DFT results

In experiments on LiCl (Fm-3m), the optical gap is 8.6 eV (lowest absorption peak). Calculations on B2 LiCl with PBE0 yield a calculated Eg^dir of 7.172 eV.
With HSE06@PBE, we obtain for 3R-MoSSe in R3m a calculated Eg^dir of 2.220 eV.
With GW (G0W0@LDA), we obtain for HfSnO4 in P-4m2 a calculated Eg^dir of 3.213 eV.
With DFT (PBEsol), we obtain for ordered ScIn0.5Al0.5O3 in R3 ((0001) in-plane biaxial strain of -2%) a calculated Eg^dir of 4.139 eV.
With HSE06 hybrid DFT, we obtain for a freestanding sheet of WSSe (isotropic in-plane strain of +0.75%) a calculated Eg^dir of 2.217 eV.
Measurements on unstrained FeF2 (rutile, P42/mnm) find an ordered moment of 3.93 μB (single crystal, for Fe, high-energy nonresonant magnetic x-ray diffraction). With r2SCAN0, we obtain for rutile FeF2 in P4_2/mnm (uniaxially strained by -0.5% along [001]) a calculated Eg^dir of 4.871 eV and a largest atomic spin magnetic moment of 3.760 μB.
With GW (G0W0@PBE), we obtain for ScAlP2 in P3m1 a calculated Eg^dir of 2.741 eV.
Calculations on ordered LiTa0.5Nb0.5O3 in R3 ((0001) in-plane biaxial strain of -1%) with HSE06@PBE yield a calculated Eg^dir of 5.532 eV.
With PBE0@PBE, we obtain for PbGeSSe in Pm a calculated Eg^dir of 1.246 eV.
As measured, unstrained AgCl (Fm-3m) has a smallest direct gap of 5.1 eV (roughly, at an unstated temperature, from the absorption edge). With GW (G0W0@PBE), we obtain for rock salt AgCl (shear strain of +4.5% between the [001] and [110] directions) a calculated Eg^dir of 4.127 eV.
Calculations on ordered W0.75Mo0.25Se2 in Pmm2 with HSE06@PBE yield a calculated Eg^dir of 1.545 eV.
Calculations on ordered Ca0.5Sr0.5SnO3 in P4/mmm (8 GPa) with RPBE yield a calculated Eg^dir of 2.142 eV.
Calculations on ordered Sc0.75Al0.25N in I4/mmm with PBE0 yield a calculated Eg^dir of 2.066 eV.
Calculations on ordered In0.5Ga0.5P0.5As0.5 in Pmm2 with DFT (PBEsol) yield a calculated Eg^dir of 0.268 eV.
Calculations on a freestanding sheet of Bi3Sb3SeS2Te6 with HSE06@PBE yield a calculated Eg^dir of 1.335 eV.
With DFT (PBE), we obtain for ordered Ge0.5Sn0.25Si0.25O2 in Pm ((001) in-plane biaxial strain of +1%) a calculated Eg^dir of 1.639 eV.